Simulation summary

According to r2SCAN+rVV10, AuI3 (space group P-1) has a volume of 37.5 Å³ per atom.

According to r2SCAN+rVV10, C18H26N2Se2Sn (space group C2) has a volume of 9.9 Å³ per atom.

According to r2SCAN+rVV10, In3Te8TiY3 (space group R-3m) has a volume of 33.1 Å³ per atom.

At the r2SCAN+rVV10 level, C32H34B2N4O4 (space group P-1) shows a volume of 9.0 Å³ per atom.

At the r2SCAN+rVV10 level, C20H20F6O4PS8 (space group P-1) shows a volume of 10.8 Å³ per atom.

According to r²SCAN, CuNPtSr2 (space group P4/mmm) has a volume of 20.5 Å³ per atom.

At the r²SCAN level, Ca2Co2Ga3 (space group C2/m) shows a volume of 18.4 Å³ per atom.

At the r²SCAN level, CaGe2Ir (space group Immm) shows a volume of 19.4 Å³ per atom.

According to r²SCAN, ScRhAl2 (space group Cmcm) has a volume of 17.0 Å³ per atom.

According to r2SCAN+rVV10, AtFr3O (space group P63/mmc) has a volume of 42.5 Å³ per atom.

At the r²SCAN level, MoNbRh6 (space group P4/mmm) shows a volume of 14.2 Å³ per atom.

At the r²SCAN level, LaPdP (space group P-6m2) shows a volume of 21.2 Å³ per atom.

At the r²SCAN level, Ag3Br2F6P (space group C2/m) shows a volume of 17.4 Å³ per atom.

According to r²SCAN, In2S8Zn5 (space group I-4m2) has a volume of 21.6 Å³ per atom.

At the r²SCAN level, Ag2Al2Mg (space group C2/m) shows a volume of 17.4 Å³ per atom.

According to r²SCAN, Ca6GeIn5 (space group Cmmm) has a volume of 27.4 Å³ per atom.

At the r²SCAN level, Al3MnTi6 (space group P21/m) shows a volume of 16.3 Å³ per atom.

According to r²SCAN, TbCuPb (space group P63mc) has a volume of 22.4 Å³ per atom.

At the r²SCAN level, AlCa2Ge4Zn3 (space group P-4m2) shows a volume of 19.5 Å³ per atom.

According to r2SCAN+rVV10, AuPSr2 (space group R3m) has a volume of 31.2 Å³ per atom.

According to r2SCAN+rVV10, N2O14S3 (space group Cc) has a volume of 13.1 Å³ per atom. In the lab, it shows a volume of 13.88 Å³/atom (diffraction).

According to r²SCAN, In4AsS3 (space group I4/mmm) has a volume of 22.3 Å³ per atom.

According to r²SCAN, HfMgNi2 (space group Fm-3m) has a volume of 14.6 Å³ per atom.

At the r²SCAN level, AuRh2Zn9 (space group P4/mmm) shows a volume of 13.9 Å³ per atom.